DFT results

Crystal & Symmetry & System & Functional & Atomic volume [Å^3/atom] & experiment \\
\hline
Hf3Zn2Ga & P-3m1 & - & DFT-PBEsol & 17.5 & - \\
AlGaInSb$_4$Y & No. 6 & - & optPBE-vdW & 35.0 & - \\
Te4O9 & R-3 & - & MACE-MPA-0+D3(BJ) (machine-learned potential) & 14.4 & volume 13.97 Å³/atom (diffraction) \\
CuMgP$_2$Sc & No. 156 & - & DFT-PBEsol & 17.1 & - \\
ScAgSn2 & P4/mmm & - & DFT (LDA) & 20.3 & - \\
AuIrTi$_4$ & No. 123 & - & DFT-PBEsol & 15.8 & - \\
dhcp Pd & P63/mmc & +1.6% uniaxial strain along [11-20] & rMS-RPBEl & 14.8 & unstrained Pd (Fm-3m): volume 14.71 Å³/atom (diffraction) \\
Sr3NF3 & Pm-3m & - & DFT (r2SCAN) & 19.5 & - \\